Computed values

Task: estimate the PBEsol result for GeSe2O6 (P2_1/c).
Answer: calculated VBM–CBM gap 4.0 eV
Experimentally, GeSe2O6 (P21/c) has a band gap of 5.27 eV (powder, optical diffuse reflectance).

Q: What does PBEsol give for a sheet of Hf2ZrSnS8?
A: The calculated VBM–CBM gap is 0.9 eV.

Task: estimate the MACE-MPA-0 (machine-learned potential) result for ZnSc2GeO6 (I4/m) (remark: without LO-TO splitting).
Answer: highest phonon wavenumber at q = 0 (without LO–TO splitting) 857 cm⁻¹

Task: estimate the GFN1-xTB (tight binding) result for R8 Ge.
Answer: electronic density of states near the Fermi level (within about 0.2 eV) 0.094 states/eV per atom

Q: What does r²SCAN give for Ca2Co2O5 (Pbam)?
A: The a-axis length is 5.375 angstrom, the lattice parameter b is 10.07 angstrom, the c-axis length is 3.692 angstrom, the volumetric mass density is 4.619 g/cm³ and the mean nearest-neighbour distance is 1.974 angstrom.

Q: What does HSE06@PBE give for B12PbSn (P4/mmm) (at a pressure of 3 GPa)?
A: The calculated VBM–CBM gap is 1.4 eV.

Q: What does PET-OMat-S (machine-learned potential) give for Zr2Hf3N5 (R-3m) (remark: without LO-TO splitting)?
A: The highest phonon wavenumber at q = 0 (without LO–TO splitting) is 502 cm⁻¹.

Task: estimate the PBE0 result for SnPb2SeTe2 (P-3m1).
Answer: calculated VBM–CBM gap 1.0 eV

Task: estimate the r²SCAN result for GaAlSb2 (P-4m2).
Answer: calculated VBM–CBM gap 0.7 eV

Q: What does PBEsol give for Co2Ni3Cu2 (Cm)?
A: The a-axis length is 8.198 angstrom, the lattice parameter b is 2.460 angstrom, the c-axis length is 7.427 angstrom, the volumetric mass density is 9.385 g/cm³, the mean nearest-neighbour distance is 2.429 angstrom and the conventional unit cell angle β is 95.86 deg.

Task: estimate the PBE result for LaCuOS (P4/nmm) ((110) plane strained biaxially by +1.5%).
Answer: directionally averaged hole effective mass (harmonic mean) 0.855 m₀, strain energy per atom 2.946 meV per atom and mean in-plane stress σ∥ (positive = tensile) 1.939 GPa

Task: estimate the HSEsol result for β-Mg3As2 (P-3m1).
Answer: calculated minimum direct band gap 1.647 eV
Experiment gives Mg3As2 (cubic, Ia-3) a band gap of 2.6 eV.

Task: estimate the MACE-MPA-0 (machine-learned potential) result for Na5CoSO2 (P4/mmm) ((001) plane strained biaxially by -1.5%).
Answer: mean atomic volume 19 Å³ per atom
As measured, unstrained Na5CoSO2 (P4/mmm) has a volume of 18.92 Å³/atom (diffraction).

Q: What does PET-OMat-S (machine-learned potential) give for Y2ZnO4 (R3m) ((11-20) plane strained biaxially by -1.5%)?
A: The strain energy per atom is 2.876 meV per atom and the mean in-plane stress σ∥ (positive = tensile) is -2.068 GPa.

Q: What does PET-OMat-S (machine-learned potential) give for Cd2Zn2S3Se (P3m1) (remark: without LO-TO splitting)?
A: The highest phonon wavenumber at q = 0 (without LO–TO splitting) is 315 cm⁻¹.

Task: estimate the rSCAN result for α-ZrSi (Pnma).
Answer: electronic density of states near the Fermi level (within about 0.2 eV) 0.240 states/eV per atom